Computed values

[r²SCAN] hexagonal Sc2TiZn6 (space group P6/mmm): formation energy per atom = -0.34 eV per atom
[PET-OMat-S (machine-learned potential)] L12 PtPd3 (space group Pm-3m): formation energy per atom = -0.04 eV per atom
[rVV10] Ba2S3 (space group P-1) (remark: doubtful: it includes the strain energy of another functional's geometry): formation energy per atom = -1.77 eV per atom
[HSE] cubic MgRuCuSi (space group F-43m) (remark: doubtful: it includes the strain energy of another functional's geometry): formation energy per atom = -0.21 eV per atom
[GGA-PBEsol] orthorhombic BaZnIn2Ge (space group Imm2): formation energy per atom = -0.34 eV per atom
[GGA-PBEsol] tetragonal Ag2TeI4 (space group I4/m): formation energy per atom = -0.31 eV per atom
[vdW-DF3-opt1] orthorhombic RuCu3Al4 (space group Cmmm) (remark: doubtful: it includes the strain energy of another functional's geometry): formation energy per atom = -0.36 eV per atom
[r2SCAN+D3(BJ)] tetragonal RuGa2 (space group P4/mmm): formation energy per atom = -0.34 eV per atom [observed: RuGa2 (Fddd): formation enthalpy -123 kJ/mol, or -0.4249 eV/atom (powder, high-temperature direct synthesis calorimetry)]
[optB86b-vdW] orthorhombic PtNiB2 (space group Pmn2_1): formation energy per atom = -0.08 eV per atom
[LDA] tetragonal VRuCu2 (space group P4/mmm): formation energy per atom = 0.02 eV per atom
[LDA+SOC] rhombohedral Sn3Si4Ge7 (space group R3m) (remark: doubtful: it includes the strain energy of another functional's geometry): formation energy per atom = 0.08 eV per atom
[GGA-PBEsol] ScAgCuAl (space group F-43m): formation energy per atom = -0.37 eV per atom
[SevenNet-l3i5+D3(BJ) (machine-learned potential)] Li2ZrCl6 (space group R-3): formation energy per atom = -1.94 eV per atom
[GGA-PBEsol] triclinic Ba2SnPb3O6 (space group P1): formation energy per atom = -1.71 eV per atom
[MACE-MPA-0 (machine-learned potential)] tetragonal Mg4ScAg (space group P4/mmm): formation energy per atom = -0.10 eV per atom
[HSE] rhombohedral Ga7P2Bi2Sb3 (space group R3m): formation energy per atom = -0.18 eV per atom
[PET-MAD-S 1.6 (machine-learned potential)] trigonal V6N (space group P-31m): formation energy per atom = -0.30 eV per atom
[GGA-PBEsol] tetragonal AgPd2Sn (space group P4mm): formation energy per atom = -0.22 eV per atom
[GGA-PBEsol] half-Heusler LiCdP (space group F-43m): formation energy per atom = -0.47 eV per atom
[r²SCAN] orthorhombic CaAgGa2Si (space group Imm2): formation energy per atom = -0.35 eV per atom
[r²SCAN] cubic TiAuIn (space group F-43m): formation energy per atom = -0.39 eV per atom
[PET-OMat-S (machine-learned potential)] tetragonal Mg4La5Y3 (space group I4/mmm): formation energy per atom = -0.06 eV per atom
[r²SCAN] tetragonal Li2ZnGeTe4 (space group I-42m): formation energy per atom = -0.59 eV per atom
[r2SCAN-L] rhombohedral Hf2TaC2 (space group R-3m): formation energy per atom = -0.81 eV per atom